DFT results

formula & symmetry & system & method & remark & result & experiment \\
\hline
VCr$_3$ & Cmcm & (001) surface, 8.1 Å film & r2SCAN & - & work function 4.85 eV & - \\
TiAl$_7$ & Fm$\bar{3}$m & neutral aluminum-site vacancy ($\mathrm{V_{Al}}$) (next to 10 Al and 2 Ti), 32-atom cell, Ti-rich & MACE-MPA-0 (machine-learned potential) & - & E$_{form}$ 0.88 eV & - \\
ScPd$_2$Ga & P6$_3$/mmc & (10$\bar{1}$0) surface, 11.1 Å film & r2SCAN & - & γ$_{surf}$ 1.75 J/m^2 & - \\
TaCrGaC & P$\bar{6}$m2 & tantalum-site tungsten ($\mathrm{W_{Ta}}$), 1 in 8 & HSE06 & - & ΔE$_{sub}$ 1.15 eV & - \\
W$_7$Cr$_6$ & R$\bar{3}$m & (10$\bar{1}$1) surface, 4.1 Å film & HSE06 & - & magnetic moment 1.44 μB/atom & - \\
MgLa2VO6 & R-3 & neutral O vacancy, 30-atom cell & HSE06 & - & net spin magnetisation per cell 5 μ_B; largest atomic spin magnetic moment 1.786 μ_B & - \\
HfTa$_2$Si$_2$ & P4/mbm & neutral antisite silicon on the hafnium sublattice ($\mathrm{Si_{Hf}}$), 40-atom cell, from the pure elements & TM & doubtful: it includes the strain energy of another functional's geometry & E$_{form}$ 2.92 eV & - \\
CuBiO$_2$ & Immm & oxygen-site phosphorus ($\mathrm{P_{O}}$), 1 in 16 & PBEsol+D3(BJ) & doubtful: the moment doesn't fit the electron count, so bands are partly filled on this k-mesh & calculated energy gap between occupied and unoccupied states 0.000 eV & - \\
Fe4Ni & R-3m & - & r²SCAN+rVV10 & - & atomic volume 11.7 Å³ per atom & - \\
CsLiCu$_2$Br$_4$ & I222 & - & PBEsol & - & atomic volume 30.9 Å³ per atom & - \\
ScMn$_3$Ni$_8$ & P3m1 & manganese-site iron ($\mathrm{Fe_{Mn}}$) (next to 3 Mn, 12 Ni and 1 Sc), 1 in 9 & r2SCAN & - & ΔE$_{sub}$ 0.74 eV & - \\
BeZnS$_2$ & Cm & (11$\bar{2}$0) surface, 7.2 Å film & MS1 & - & conduction band minimum below the vacuum level 2.73 eV & - \\
rhombohedral molybdenum diboride & - & boron-site nitrogen ($\mathrm{N_{B}}$) (site 2 of 2), 1 in 16 & OFR2 & - & mean density of states in a window of roughly ±0.4 eV centred on E$_F$ 0.354 states/eV per atom & - \\
6H-silicon carbide & P6$_3$mc & carbon-site tin ($\mathrm{Sn_{C}}$) (site 3 of 3), 1 in 24 & HSE06 & doubtful: it includes the strain energy of another functional's geometry & ΔE$_{sub}$ 9.25 eV & - \\
AgCuInGaSe$_4$ & I$\bar{4}$ & copper-site cadmium ($\mathrm{Cd_{Cu}}$), 1 in 4 & PBEsol & - & ΔE$_{sub}$ 0.19 eV & - \\
Pt$_2$Ni$_3$Al$_5$ & P4/mmm & (110) surface, 4.2 Å film & optPBE-vdW & - & work function 4.98 eV & - \\
V$_3$C$_2$Si & P6$_3$/mmc & - & LDA & - & mean density of states in a window of roughly ±0.4 eV centred on E$_F$ 0.701 states/eV per atom & - \\
Ba$_3$Au$_4$ & Immm & - & PBEsol & - & softest optical mode frequency at q = 0 (negative if unstable) 28.64 cm-1 & - \\
Pt$_2$Al & Pnma & - & LDA & doubtful: it includes the strain energy of another functional's geometry & formation energy from the elements -0.88 eV atom⁻¹ & Pt2Al (Pmma): formation enthalpy -264 kJ/mol, or -0.9121 eV/atom (quoted from the de Boer 1988 and Pretorius 1991 compilations) \\
SrN6 & Fddd & (010) surface, 14.4 Å film & MGGAC & - & conduction band minimum below the vacuum level 1.76 eV & - \\
Ti$_3$Ru$_2$ & P4/mmm & neutral antisite titanium on the ruthenium sublattice ($\mathrm{Ti_{Ru}}$) (site 2 of 2), 40-atom cell, Ru-rich & BEEF-vdW & doubtful: it includes the strain energy of another functional's geometry & E$_{form}$ 3.04 eV & - \\
Nb$_5$Pd$_4$Au & P4/mmm & (110) surface, 7.9 Å film & r²SCAN+SOC & - & work function 4.24 eV & - \\
Pb$_2$CdSeTe$_2$ & P3m1 & neutral oxygen at an interstitial site ($\mathrm{O_{i}}$), 24-atom cell & HSE06 & - & calculated widest gap in the density of states around E$_F$ 0.940 eV; calculated energy gap between occupied and unoccupied states 0.940 eV & - \\
CaSc$_2$SiN$_4$ & Cmcm & neutral scandium-site vacancy ($\mathrm{V_{Sc}}$), 48-atom cell & BEEF-vdW & doubtful: the moment doesn't fit the electron count, so bands are partly filled on this k-mesh & net spin magnetisation per cell 2.434 μ_B; largest atomic spin magnetic moment 0.419 μ_B & - \\
rock-salt gallium telluride & Fm$\bar{3}$m & (110) surface, 6.1 Å film & r2SCAN & doubtful & work function 4.73 eV & - \\
TiMo$_3$S$_2$Te$_6$ & Pm & molybdenum-site vanadium (next to 2 S and 4 Te), 1 in 6 & rVV10 & - & mean density of states in a window of roughly ±0.4 eV centred on E$_F$ 0.557 states/eV per atom & - \\
ordered AlP$_{0.5}$As$_{0.5}$ & R$\bar{3}$m & (11$\bar{2}$0) surface, 3.6 Å film & PET-OMAD-S (machine-learned potential) & - & γ$_{surf}$ 0.63 J/m^2 & - \\
K2AgAuTe2 & P-6m2 & - & PBEsol & without LO-TO splitting & highest-frequency Γ mode without LO–TO splitting 154 cm-1 & - \\
RuCuO$_4$ & P2$_1$/c & - & MS-PBEl & doubtful: it includes the strain energy of another functional's geometry & formation energy from the elements -0.60 eV atom⁻¹ & - \\
Co$_2$Pd$_2$Ni$_3$ & R3m & cobalt-site rhodium ($\mathrm{Rh_{Co}}$) (next to 6 Co, 3 Ni and 3 Pd), 12.5% Rh & PBEsol & - & mean density of states in a window of roughly ±0.4 eV centred on E$_F$ 1.343 states/eV per atom; degree of spin polarisation around E$_F$ -56.95 %; net spin magnetisation per cell 23.61 μ_B; largest atomic spin magnetic moment 1.909 μ_B & - \\
CuGaSi$_2$O$_6$ & R3 & neutral antisite copper on the silicon sublattice ($\mathrm{Cu_{Si}}$) (site 1 of 2), 40-atom cell, from the pure elements & MS1 & doubtful: it includes the strain energy of another functional's geometry & E$_{form}$ 3.94 eV & - \\
Mg$_2$Zn$_3$Al$_2$ & C2/m & - & r²SCAN+D4 & - & atomic volume 16.6 Å³ per atom & - \\